At the LDA level, perovskite barium zirconium trisulfide (+3% equibiaxial strain in (100)) shows a calculated smallest direct gap of 0.684 eV. When unstrained BaZrS3 (Pnma) is measured, the band gap is 1.78 eV (powder, diffuse reflectance).